Computed values

With DFT-PBEsol, we obtain for Ni2PdMoGe2 (P4mm, No. 99) a density of states within about 0.2 eV of the Fermi energy of 0.846 states/eV per atom, a G_VRH of 63.31 GPa, an isotropic Young's modulus in the Voigt–Reuss–Hill (VRH) scheme of 172.0 GPa, an elastic stiffness constant C11 of 248.7 GPa, an elastic stiffness constant C12 of 174.8 GPa and an elastic stiffness constant C13 of 167.1 GPa.
With BEEF-vdW, we obtain for NiCuAl2 (P4/mmm) an elastic stiffness constant C13 of 119.9 GPa, an elastic stiffness constant C33 of 172.7 GPa, an elastic stiffness constant C44 of 108.4 GPa, a VRH Poisson's ratio of 0.307, an aggregate compressional wave velocity V_P of 6.157 km s⁻¹ and a transverse wave speed c_T in a polycrystalline solid of 3.249 km s⁻¹.
With DFT-PBEsol, we obtain for TaNb3C2P2 (P3m1) an elastic stiffness constant C33 of 422.2 GPa, an elastic stiffness constant C44 of 210.5 GPa, a VRH Poisson's ratio of 0.241, an aggregate compressional wave velocity V_P of 7.271 km s⁻¹, a transverse wave speed c_T in a polycrystalline solid of 4.245 km s⁻¹ and a Θ_D (elastic) of 591.6 K.
Calculations on MgScRh4 (F-43m) with hybrid DFT (HSE06) yield a density of states within about 0.2 eV of the Fermi energy of 0.592 states/eV per atom.
With DFT-PBEsol, we obtain for stannite copper cadmium tin sulphide (at 3 GPa) (remark: without LO-TO splitting) a highest Γ-point phonon frequency of 357 cm^-1.
Calculations on cubic barium silicide (-1.2% biaxial strain in the (001) plane) with SOGGA (remark: without LO-TO splitting) yield a highest Γ-point phonon frequency of 393 cm^-1. In the lab, BaSi2 (orthorhombic, Pnma) shows a highest zone-centre phonon of 486 cm⁻¹ (film, Raman microscopy).
Calculations on Ni3CoLa4Ca2 (Cm, No. 8) (+2% biaxial strain in the (001) plane) with vdW-DF3-opt1 yield a density of states within about 0.2 eV of the Fermi energy of 0.896 states/eV per atom.
With HSE06+D3(BJ), we obtain for platinum disulphide (PtS2) (P63mc, No. 186) a theoretical band gap E_g of 1.51 eV. Measurements on PtS2 (P-3m1) find a band gap of 0.95 eV (layer-type structure).